DFT results

r2SCAN+rVV10 gives rhombohedral BiPaO4 (space group R-3m) a volume of 13.7 Å³ per atom.

DFT (r2SCAN) gives orthorhombic MoP3 (space group Pnma) a volume of 16.1 Å³ per atom.

Experimentally, RbBe2(BO3)F2 (R32) has a volume of 12.53 Å³/atom (293 K, diffraction). r2SCAN+rVV10 predicts that rhombohedral RbBe2(BO3)F2 (space group R32) has a volume of 12.1 Å³ per atom.

rev-vdW-DF2 gives monoclinic (NO2)H2F2(HF2) (space group C2/m) a volume of 11.3 Å³ per atom.

When SeO2 (P42/mbc) is measured, the volume is 14.65 Å³/atom (173 K, diffraction). r2SCAN+rVV10 predicts that beta-SeO2 has a volume of 13.9 Å³ per atom.

DFT (r2SCAN) gives tetragonal TiNbCN (space group P4/mmm) a volume of 10.4 Å³ per atom.

rev-vdW-DF2 gives monoclinic Ga2GeI8 (space group C2/m) a volume of 39.9 Å³ per atom.

As measured, AgZnF3 (Pm-3m) has a volume of 11.77 Å³/atom (diffraction). DFT (r2SCAN) gives rhombohedral AgZnF3 (space group R-3c) a volume of 12.4 Å³ per atom.

DFT (r2SCAN) gives orthorhombic Y2ZrN3 (space group Immm) a volume of 13.6 Å³ per atom.

r2SCAN+rVV10 predicts that hexagonal Ba2Zn2I (space group P63/mmc) has a volume of 34.4 Å³ per atom.

r2SCAN+U gives monoclinic PbFeGe3O7(OH)2·H2O (space group P21/m) a volume of 10.6 Å³ per atom.

DFT (r2SCAN) gives tetragonal LaScZn2 (space group P4/mmm) (nonmagnetic calculation) a volume of 22.1 Å³ per atom.

In the lab, RbLiO (Pnma) shows a volume of 17.11 Å³/atom (diffraction). DFT (r2SCAN) gives RbLiO (space group P4/nmm) a volume of 19.7 Å³ per atom.

DFT (r2SCAN) predicts that hexagonal Sc2HfAs2Te (space group P63/mmc) has a volume of 21.6 Å³ per atom.

DFT (r2SCAN) gives rhombohedral IrCd2Zn3 (space group R-3m) a volume of 16.0 Å³ per atom.

DFT (r2SCAN) gives tetragonal SrPd2Al2 (space group P4/nmm) a volume of 20.0 Å³ per atom.

DFT (r2SCAN) predicts that monoclinic Mg2InS2Br3 (space group C2/m) has a volume of 27.2 Å³ per atom.

r2SCAN+rVV10 predicts that rhombohedral CsGeBr3 has a volume of 34.7 Å³ per atom.

DFT (r2SCAN) gives rhombohedral MgAl2Te2S2 (space group R-3m) a volume of 26.9 Å³ per atom.

In the lab, KBH4 (P42/nmc) shows a volume of 12.01 Å³/atom (diffraction). DFT (r2SCAN) predicts that cubic KBH4 (space group F-43m) has a volume of 13.9 Å³ per atom.

r2SCAN+rVV10 gives monoclinic SrSnSe2 (space group Pm) a volume of 27.8 Å³ per atom.

DFT (r2SCAN) gives hexagonal Na5Pb3Sb (space group P63/mcm) a volume of 28.3 Å³ per atom.

DFT (r2SCAN) predicts that tetragonal K2PtI4 (space group P4/mmm) has a volume of 42.6 Å³ per atom.

r2SCAN+rVV10 predicts that Pd2TiTe2 (space group I-42d) has a volume of 23.1 Å³ per atom.